First-principles data

According to r2SCAN, AgCu4NiSn2 (Pmm2) (-2% uniaxial strain along [010]) has a volume of 15 Å3/atom.
At the r2SCAN level, monoclinic Si2Te5 (C2/m) shows a volume of 33 Å3/atom.
According to r2SCAN, Ni6Nb7 mu phase (+1% uniaxial strain along [1-100]) has a volume of 14 Å3/atom.
According to PBEsol, tetragonal Zn4SSeTe2 (I-42m) has a volume of 24 Å3/atom.
At the HSE06 level, cubic In2Sr6O (Fm-3m) (+1% uniaxial strain along [111]) shows a volume of 34 Å3/atom.
At the PBEsol level, orthorhombic Ag2SiS2Se (Imm2) shows a volume of 22 Å3/atom.
According to r2SCAN+D3(BJ), monoclinic Lu2Br5 (P2_1/m) (+1.5% uniaxial strain along [010]) has a volume of 28 Å3/atom.
Experimentally, LaCuOSe (P4/nmm) has a volume of 18.19 Å³/atom (diffraction). According to r2SCAN+D4, tetragonal LaCuOSe (lanthanum copper oxyselenide) (P4/nmm) has a volume of 18 Å3/atom.
At the PBEsol level, tetragonal Mn2BaPAs (I4mm) shows a volume of 19 Å3/atom.
At the r2SCAN level, monoclinic Sn8Au2Ni3Co (Pm) shows a volume of 20 Å3/atom.
According to LDA, Ir2Cu3Al3 (P3m1) (+1% biaxial strain in the (0001) plane) has a volume of 14 Å3/atom.
At the HSE12s level, rhombohedral InRu4Nb3 (R-3m) (-1.5% biaxial strain in the (0001) plane) shows a volume of 15 Å3/atom.
At the r2SCAN level, orthorhombic Na2BaGeSSe3 (Cmc2_1) shows a volume of 27 Å3/atom.
As measured, IrZr (Pm-3m) has a volume of 18.26 Å³/atom (diffraction). According to r2SCAN, tetragonal IrZr (P4/mmm) has a volume of 18 Å3/atom.
According to HSEsol, monoclinic NiIrMo (P2_1/m) (-0.5% biaxial strain in the (001) plane) has a volume of 13 Å3/atom.
At the HSE06 level, tetragonal Rb2TeO2F4 (I4/m) shows a volume of 20 Å3/atom.